Simulation summary

We ran HSE06 hybrid DFT on witherite (BaCO3) and found that its calculated minimum direct band gap is 6.27 eV.

We ran HSE06 hybrid DFT on Ca4Ta6O19 (I23) and found that its calculated minimum direct band gap is 4.33 eV and its calculated band gap including spin-orbit coupling is 4.34 eV.

We ran HSE06 hybrid DFT on Ba3GeCl2 (C2/m) and found that its calculated minimum direct band gap is 0.54 eV.

We ran HSE06 hybrid DFT on monoclinic ZnWO4 and found that its calculated minimum direct band gap is 4.42 eV and its calculated band gap including spin-orbit coupling is 4.38 eV.

We ran HSE06 hybrid DFT on Pb2Bi2S5 (Pnma) and found that its calculated minimum direct band gap is 1.86 eV and its calculated band gap including spin-orbit coupling is 1.17 eV.

When zircon GdVO4 is calculated with HSE06 hybrid DFT, the calculated minimum direct band gap is 4.52 eV.

When Bi2Te3 (R-3m) is calculated with HSE06+D3, the calculated minimum direct band gap is 0.63 eV, the calculated band gap including spin-orbit coupling is 0.17 eV, the ρ_calc is 8.21 g cm⁻³ and the energy above the convex hull of competing phases is -59 meV/atom. When it is measured, the smallest direct gap is 0.18 eV, the band gap is 0.13 eV (rhombohedral tetradymite, earlier experiments) and the density is 7.7 g/cm³ (rhombohedral, 293 K).

When Zn(BF4)F (C2/c) is calculated with HSE06 hybrid DFT, the calculated minimum direct band gap is 7.84 eV.

When Hf3GeO8 (I-42m) is calculated with HSE06 hybrid DFT, the calculated minimum direct band gap is 6.57 eV, the ρ_calc is 9.44 g cm⁻³ and the energy above the convex hull of competing phases is 16 meV/atom.

When Li2C2O4 (P21/c) is calculated with HSE06 hybrid DFT, the calculated minimum direct band gap is 5.30 eV.

When Li4CrO5 (C2/c) is calculated with HSE06 hybrid DFT, the calculated minimum direct band gap is 2.63 eV.

When Ga2SnTe (I-42d) is calculated with HSE06 hybrid DFT, the calculated minimum direct band gap is 0.70 eV.

We ran HSE06 hybrid DFT on CdAlSbSe (Pca21) and found that its calculated minimum direct band gap is 1.78 eV and its calculated band gap including spin-orbit coupling is 1.60 eV.

When Cd2TeS (P-4m2) is calculated with HSE06 hybrid DFT, the calculated minimum direct band gap is 1.38 eV.

When Lu2Sn2O7 (Fd-3m) is calculated with HSE06 hybrid DFT, the calculated minimum direct band gap is 4.46 eV, the ρ_calc is 8.50 g cm⁻³ and the energy above the convex hull of competing phases is -21 meV/atom.

When ordered MgSn0.5Ge0.5N2 (Pc) is calculated with HSE06 hybrid DFT, the calculated minimum direct band gap is 3.04 eV and the calculated band gap including spin-orbit coupling is 3.04 eV.